{"compound": "D88 Mn5Ge3", "system": "(0001) plane strained biaxially by +1.2%", "method": "r2SCAN meta-GGA", "mean density of states in a window of roughly ±0.4 eV centred on E_F [states/eV per atom]": 0.415, "degree of spin polarisation around E_F [%]": -20.81, "largest single-site spin moment (m_max) [Bohr magnetons]": 3.406, "expt.": "unstrained Mn5Ge3 (hexagonal D8_8 (Mn5Si3 type), P63/mcm): ordered moment = 2.82 μB (single crystal, for Mn, 2 K, isothermal dc magnetization)"}
{"compound": "Cr3FeCo4", "space_group": "Pmm2, No. 25", "method": "r2SCAN meta-GGA", "mean density of states in a window of roughly ±0.4 eV centred on E_F [states/eV per atom]": 0.970, "relative energy E_rel (reference: Fmm2 ordering) [meV per atom]": -0.845}
{"compound": "Co2FeSi", "space_group": "P42/mmc", "method": "DFT-LDA", "mean density of states in a window of roughly ±0.4 eV centred on E_F [states/eV per atom]": 0.890, "degree of spin polarisation around E_F [%]": -49.74, "largest single-site spin moment (m_max) [Bohr magnetons]": 2.655, "expt.": "Co2FeSi (L2_1 full Heusler, Fm-3m): ordered moment = 2.6 μB (for Fe, 300 K, XMCD at L2)"}
{"compound": "Hf4CN3", "space_group": "C2/c, No. 15", "system": "[010]–[100] shear strain: +1.5%", "method": "optB88-vdW", "mean density of states in a window of roughly ±0.4 eV centred on E_F [states/eV per atom]": 0.266}
{"compound": "Lu3Fe2Co6Ni", "space_group": "R-3m, No. 166", "method": "DFT (PBEsol)", "mean density of states in a window of roughly ±0.4 eV centred on E_F [states/eV per atom]": 1.254, "degree of spin polarisation around E_F [%]": -43.92, "largest single-site spin moment (m_max) [Bohr magnetons]": 2.311}
{"compound": "CrPd9Ag2", "space_group": "P4/mmm", "system": "spins ferromagnetic", "method": "MVS", "mean density of states in a window of roughly ±0.4 eV centred on E_F [states/eV per atom]": 1.121, "degree of spin polarisation around E_F [%]": 26.10, "largest single-site spin moment (m_max) [Bohr magnetons]": 3.515}
{"compound": "Sc3VC2P2", "space_group": "P-3m1, No. 164", "method": "r2SCAN meta-GGA", "mean density of states in a window of roughly ±0.4 eV centred on E_F [states/eV per atom]": 0.393}
{"compound": "Pd3Se4", "space_group": "Fd-3m, No. 227", "system": "cell parameters taken from Mn3Se4", "method": "HSE12s", "mean density of states in a window of roughly ±0.4 eV centred on E_F [states/eV per atom]": 0.382}
{"compound": "Co2Al5", "space_group": "R-3m, No. 166", "system": "spin-restricted", "method": "mTASK", "mean density of states in a window of roughly ±0.4 eV centred on E_F [states/eV per atom]": 0.609}
{"compound": "TiPdGe", "space_group": "Pnma", "system": "-1.5% biaxial strain in the (100) plane, other dimensions held", "method": "DFT-LDA", "mean density of states in a window of roughly ±0.4 eV centred on E_F [states/eV per atom]": 0.415, "strain energy [meV per atom]": 10.09, "average in-plane stress (σ_xx + σ_yy)/2 (tensile > 0) [GPa]": -7.160}
{"compound": "MnZn4Sn", "space_group": "R3m", "method": "BEEF-vdW", "mean density of states in a window of roughly ±0.4 eV centred on E_F [states/eV per atom]": 0.559, "largest single-site spin moment (m_max) [Bohr magnetons]": 3.578}
{"compound": "FeIrN4", "space_group": "P2_12_12, No. 18", "method": "HSEsol", "mean density of states in a window of roughly ±0.4 eV centred on E_F [states/eV per atom]": 0.142}
{"compound": "U2Fe3Sn", "space_group": "P6_3/mmc, No. 194", "method": "DFT-LDA", "remark": "doubtful", "mean density of states in a window of roughly ±0.4 eV centred on E_F [states/eV per atom]": 1.922, "degree of spin polarisation around E_F [%]": -17.55, "largest single-site spin moment (m_max) [Bohr magnetons]": 0.970}
{"compound": "PbSnO3", "space_group": "Fd-3m, No. 227", "system": "at 2 gigapascals", "method": "r2SCAN meta-GGA", "mean density of states in a window of roughly ±0.4 eV centred on E_F [states/eV per atom]": 0.603}
{"compound": "BeCu2PbSe4", "space_group": "Ama2, No. 40", "system": "[010]–[001] shear strain: +3%", "method": "BEEF-vdW", "mean density of states in a window of roughly ±0.4 eV centred on E_F [states/eV per atom]": 0.422}
{"compound": "TiSb4", "space_group": "Ibam, No. 72", "method": "HSE06+D3(BJ)", "mean density of states in a window of roughly ±0.4 eV centred on E_F [states/eV per atom]": 0.401, "frequency of the highest optical mode at Γ in the computed cell [1/cm]": 322.6}